Calculated properties

| formula | symmetry | system | functional | remark | result | experiment |
|---|---|---|---|---|---|---|
| Hf5S4Se4Te2 | Cm, #8 | - | HSE06+D3(BJ) | - | calculated widest gap near the Fermi level 0.597 eV; calculated gap between filled and empty levels 0.597 eV | - |
| SnZnSeTe | - | neutral Zn vacancy (V_Zn) in a sheet, simulation box of 36 atoms | HSE06 hybrid DFT | - | calculated widest gap near the Fermi level 1.390 eV | - |
| Cs2NH5 | Cm, #8 | neutral H vacancy (V_H) (site 1 of 4), simulation box of 32 atoms | HSE06 hybrid DFT | - | calculated widest gap near the Fermi level 2.577 eV; calculated gap between filled and empty levels 0.908 eV; net spin moment of the cell 1 μB; largest spin moment on one atom 0.028 μB | - |
| MgZn7SSe7 | Cm, #8 | neutral Mg-on-Zn antisite (Mg_Zn) (site 5 of 5), simulation box of 32 atoms | CAM-B3LYP | - | calculated widest gap near the Fermi level 5.523 eV; calculated gap between filled and empty levels 5.523 eV | - |
| Na2LiTlCl6 | R3 | - | r2SCAN meta-GGA | - | calculated widest gap near the Fermi level 3.943 eV; calculated gap between filled and empty levels 3.040 eV | - |
| orthorhombic beryllium silicon nitride | - | Pb on the Si site (Pb_Si), 1/16 substitution | HISS | - | calculated widest gap near the Fermi level 6.059 eV; calculated gap between filled and empty levels 6.059 eV | - |
| indium monoxide (InO) | I4/mmm, #139 | Pb on the In site (Pb_In), dopant: Pb, 5.56% | HSE06 hybrid DFT | - | calculated widest gap near the Fermi level 1.090 eV; calculated gap between filled and empty levels 0.000 eV | - |
| Sr2PtNiO6 | R-3, #148 | - | PBE0 | doubtful | calculated widest gap near the Fermi level 1.495 eV; calculated gap between filled and empty levels 1.495 eV | - |
| CuH3NCl | I213, #199 | - | DD-r2SCANH | - | calculated widest gap near the Fermi level 5.107 eV; calculated gap between filled and empty levels 5.107 eV | - |
| zincblende magnesium selenide | F-43m, #216 | S on the Se site (S_Se), 1/27 substitution | evGW0@r2SCAN | - | calculated widest gap near the Fermi level 4.385 eV; calculated gap between filled and empty levels 4.385 eV | undoped MgSe (zincblende, F-43m): band gap 4.0 eV |
| double perovskite Rb2NaInF6 | - | neutral Li in an interstitial position (Li_i), simulation box of 30 atoms | HSE06 hybrid DFT | doubtful: a missing or small moment may come from starting with too little spin, or none | calculated widest gap near the Fermi level 6.355 eV; calculated gap between filled and empty levels 0.000 eV | - |
| Pb2SeTe | Pmn21, #31 | Cl on the Te site (Cl_Te), 1/8 substitution | HSE06 hybrid DFT | - | calculated widest gap near the Fermi level 0.634 eV; calculated gap between filled and empty levels 0.000 eV | undoped PbSe0.5Te0.5 (alloy, Fm-3m): band gap 0.3 eV (300 K, optical gap) |
| Mg2SiO4 | Cmc21 | - | rev-vdW-DF2 | - | calculated widest gap near the Fermi level 4.931 eV; calculated gap between filled and empty levels 4.931 eV | Mg2SiO4 (forsterite, Pnma): band gap 8.7 eV (300 K, normal-incidence specular reflectance) |
| LaBrI2 | P21/m, #11 | - | DD-RSH-CAM | - | calculated widest gap near the Fermi level 4.059 eV; calculated gap between filled and empty levels 4.059 eV | - |
| Pb3TiO5 | P21, #4 | Li on the Pb site (Li_Pb) (site 2 of 3), 1/12 substitution | HSE06 hybrid DFT | - | calculated widest gap near the Fermi level 2.549 eV; calculated gap between filled and empty levels 1.108 eV; net spin moment of the cell 1 μB | - |
| FeSi-type ruthenium monosilicide | - | Pd on the Si site (Pd_Si), dopant: Pd, 12.5% | ωB97X | doubtful | calculated widest gap near the Fermi level 3.783 eV; calculated gap between filled and empty levels 3.783 eV | undoped RuSi (P213): band gap 0.26 eV (electrical transport) |